{"compound": "Br6 Ti1 Y1", "space_group": "Fm-3m, no. 225", "method": "PBEsol+SOC", "total magnetic moment per atom [μB per atom]": 0.13}
{"compound": "Pt1 Re1 Se2 Te2", "space_group": "P-3m1, no. 164", "method": "r²SCAN", "remark": "doubtful: it includes the strain energy of another functional's geometry", "heat of formation [eV atom⁻¹]": -0.10}
{"compound": "Cs4RbKP2", "space_group": "P-6m2", "method": "HSE06", "calculated Eg (direct) [eV]": 0.840}
{"compound": "ditantalum nitride", "space_group": "P-31m, no. 162", "method": "optPBE-vdW", "volume [Å³/atom]": 13.6}
{"compound": "O6 Rb2 Ru1 Sc1", "space_group": "Fm-3m, no. 225", "method": "PBEsol", "lowest optical phonon frequency at Γ (imaginary shown as negative) [1/cm]": 131.4}
{"compound": "Ge1 Mn1 Sc1", "space_group": "P-62m, no. 189", "method": "PBEsol", "calculated energy gap [eV]": 0.00}
{"compound": "C12H8AgN5O3", "space_group": "C2, no. 5", "system": "pressurized to 1 GPa", "method": "r2SCAN+D3(BJ)", "effective mass of electrons [mₑ]": 2.17}
{"compound": "Cd1 Hf1 K1 S4 Tl1", "space_group": "I222, no. 23", "method": "HSE06", "heat of formation [eV atom⁻¹]": -1.11}
{"compound": "C6 Fe1 N6 Sn2", "space_group": "P-3, no. 147", "method": "rev-vdW-DF2", "unit-cell edge length a [Å]": 7.139, "c lattice constant [Å]": 5.281, "density [g/cm3]": 3.202, "average nearest-neighbor distance [Å]": 1.372, "observed": "a = 7.181, c = 5.364 Å (Rietveld refinement of X-ray and neutron powder diffraction)"}
{"compound": "O2 Sb1 Y2", "space_group": "I4/mmm, no. 139", "method": "LAK", "N(E) within ~0.2 eV of EF [states/eV per atom]": 0.123}
{"compound": "C13H10N4O5", "space_group": "C2, no. 5", "system": "pressurized to 0.5 GPa", "method": "HSE06+D3(BJ)", "calculated energy gap [eV]": 2.83}
{"compound": "stannite Cu2HgSnSe4", "space_group": "I-42m, no. 121", "system": "(001) biaxial strain, ε∥ = +2%, ε⊥ = 0", "method": "r²SCAN", "reflectivity R(λ = 589 nm) [%]": 27.94, "refractive index at 589 nm": 2.719, "589 nm extinction coefficient": 1.123, "refractive index at 193 nm": 2.073, "193 nm extinction coefficient": 1.719}